DFT results

Calculations on RbKSn2Bi2 (P3m1) with HSE06 yield a volume per atom of 40.1 Å³/atom.
With PBEsol+DMFT at 600 K with a fixed double counting, we obtain for ScMnBi2 (P-3m1) (double counting: fixed, kelvin: 600) a relative DMFT spectral weight of the magnetic ions at the poorer gap edge (taken as 0 for no gap or a gap set by a wide band) of 0.0 %.
With PBE, we obtain for O3-NaCrO2 (R-3m) a net magnetic moment μ of 0.00 μB/atom.
With an optimally tuned hybrid (PBE-based, with a spin-orbit correction), we obtain for Li2Ba2TeO6 (R-3m) an excess of the minimum direct energy gap over Eg as predicted by the optimally tuned hybrid of 0.00 eV.
Calculations on CsVCl2F (C2/m) with r²SCAN+rVV10 yield a maximum local moment m_max of 2.13 Bohr magnetons, a saturation magnetisation μ_0M_s of 0.00 T and a lowest energy among non-FM spin configurations, referenced to FM of -142 meV per magnetic atom.
With HSEsol, we obtain for Rb2As3 (Fmmm) a theoretical band gap Eg of 0.87 eV.
Calculations on Y2MnCoSi2 (P4/nmm) with r²SCAN yield a ρ of 5.26 g/cc, a cohesive energy (E_coh) of 4.94 eV atom⁻¹ and a total density of states (TDOS) at EF of 0.457 per eV per atom.
With r²SCAN, we obtain for EuYbAs (I4/mmm) a volume per atom of 27.2 Å³/atom.
With r²SCAN+U, we obtain for Li9Fe5O14 (C2/m) a maximum local moment m_max of 3.97 Bohr magnetons, a saturation magnetisation μ_0M_s of 0.63 T and a lowest energy among non-FM spin configurations, referenced to FM of -4 meV per magnetic atom.
Calculations on Zn2Al2TaN5 (Cmc2_1) with r²SCAN yield a theoretical band gap Eg of 2.75 eV.
With HSE06, we obtain for Li2SiF6 (P42/m) a theoretical band gap Eg of 10.13 eV.
Calculations on AuInTeSe (Pbam) with PBEsol yield a ρ of 7.55 g/cc.
Calculations on V7O15 (P1) with r²SCAN yield a ρ of 3.18 g/cc, a signed distance to the hull of all other phases (positive above) of 38 meV per atom, a cohesive energy (E_coh) of 5.98 eV atom⁻¹ and a total density of states (TDOS) at EF of 0.14 per eV per atom.
With HSE06, we obtain for Zn2Hf5O11F2 (P1) an E_form of -3.18 eV atom⁻¹.
With r²SCAN, we obtain for VCoNi2 (I4/mmm) (spin-paired calculation) a ρ of 8.77 g/cc, a cohesive energy (E_coh) of 4.77 eV atom⁻¹ and a total density of states (TDOS) at EF of 1.17 per eV per atom.
With PBE, we obtain for LaAsO3 (P2_1/m) a volume per atom of 14.5 Å³/atom.
Calculations on LuYAu2Si2 (P-6m2) with r²SCAN yield a compression modulus of 106 GPa.
With r²SCAN+D4, we obtain for P8S19 (P1) a volume per atom of 25.2 Å³/atom.
With GLLB-SC, we obtain for Sr4OI6 (P6_3mc) a theoretical difference between the direct and fundamental band gaps (GLLB-SC) of 0.00 eV.
With r²SCAN+rVV10, we obtain for NiI2 (Pnnm) a maximum local moment m_max of 1.35 Bohr magnetons, a saturation magnetisation μ_0M_s of 0.00 T and a lowest energy among non-FM spin configurations, referenced to FM of -119 meV per magnetic atom. In experiments on NiI2 (R-3m), the ordered moment is 1.6 μB (for Ni, at 4.2 K).
With r²SCAN+rVV10, we obtain for CsNaSnAs2 (I-4m2) an E_form of -0.45 eV atom⁻¹.
Calculations on Cs2SnGeBr6 (R3m) with r²SCAN+rVV10 yield a volume per atom of 36.2 Å³/atom.
Calculations on KFe2TaSe4 (Cm) with r²SCAN+rVV10 yield a volume per atom of 28.6 Å³/atom.
Calculations on Cs2Np2F11 (Cm) with r²SCAN yield an E_form of -3.58 eV atom⁻¹.